{"formula": "cubic strontium hafnate", "sg": "Pm-3m, cubic", "xc": "PBE0@PBE", "calculated VBM–CBM gap [eV]": 6.26, "expt.": "band gap = 6.1 eV (cubic perovskite)"}
{"formula": "chalcopyrite silver aluminum sulfide", "sg": "I-42d, tetragonal", "xc": "HSE06@PBE", "calculated VBM–CBM gap [eV]": 3.16, "expt.": "band gap = 3.13 eV (single crystal, room-temperature gap)"}
{"formula": "scandium niobate", "sg": "Cmmm, orthorhombic", "xc": "LDA", "calculated VBM–CBM gap [eV]": 2.09, "expt.": "ScNbO4 (monoclinic wolframite-type, P2/c): band gap = 4.8 eV (powder, UV-vis diffuse reflectance)"}
{"formula": "N8Ti7Zr", "sg": "C2/m, monoclinic", "case": "+1% (001) biaxial strain", "xc": "AM05", "calculated VBM–CBM gap [eV]": 0.00}
{"formula": "Fe3Hf", "sg": "R-3m, rhombohedral", "xc": "PBEsol", "calculated VBM–CBM gap [eV]": 0.00}
{"formula": "KNaNbO6Sb", "sg": "F-43m, cubic", "xc": "PBEsol", "calculated VBM–CBM gap [eV]": 2.23}
{"formula": "AlGaO6Sc2", "sg": "P-6m2, hexagonal", "case": "-1.6% uniaxial strain parallel to [0001]", "xc": "HSE06", "calculated VBM–CBM gap [eV]": 5.09}
{"formula": "Si5GeN8", "sg": "Pm", "case": "-2.4% biaxial strain in the (100) plane", "xc": "HSE06@PBE", "calculated VBM–CBM gap [eV]": 5.69}